DFT results

| Formula | Symmetry | System | Functional | Remark | V/N [Å3/atom] | experimental value |
|---|---|---|---|---|---|---|
| BaTi2O5 | Pnma | -0.8% uniaxial strain along [010] | rigid-ion Morse (force field) | - | 13.8 | unstrained BaTi2O5 (C2): volume 12.70 Å³/atom (293 K, diffraction) |
| H2CdF4 | C2/m | at 5 GPa | DFT-LDA | - | 8.8 | - |
| Co-Ag-Al compound Co2Ag3Al2 | C2/m, No. 12 | - | EAM (force field) | doubtful: it relaxed to a cell whose proportions differ from the given one's by over 8% | 15.2 | - |
| Br4Cs2F2Ti | C2/m, No. 12 | - | PET-MAD-S 1.6 (machine-learned potential) | - | 32.2 | - |
| Cu2SnAs2 | I-42d | - | DFT (PBEsol) | - | 20.2 | - |
| Cu2LiMgSc8Zn4 | P2/m, No. 10 | - | r2SCAN meta-GGA | - | 18.9 | - |
| double perovskite BiCl6Cs2Cu | Fm-3m, No. 225 | - | GAM | - | 31.1 | - |
| As2Ba2O7 | C2/m, No. 12 | - | MACE-MPA-0 (machine-learned potential) | - | 19.2 | - |
| Zr-Rh-Co compound Zr2RhCo | R-3m, No. 166 | - | HSE06 hybrid DFT | - | 17.3 | - |
| Zr5Se6Te4 | P-3m1 | - | r²SCAN+rVV10 | - | 27.7 | - |
| Ca3Au2Mg2Sb4 (calcium gold magnesium antimonide) | P-3m1, No. 164 | - | SG4 | - | 26.1 | - |
| Pd2Ge | P4/nmm | +1.2% biaxial strain in the (001) plane | r2SCAN meta-GGA | - | 15.7 | - |